When YbP in Fm-3m is calculated with LAK, the cell volume per atom is 22.6 Å3/atom. As measured, it has a volume of 21.39 Å³/atom (diffraction).

We ran PBEsol on GdSi (gadolinium monosilicide) in Pnma, #62 and found that its enthalpy of formation is -0.87 eV atom⁻¹.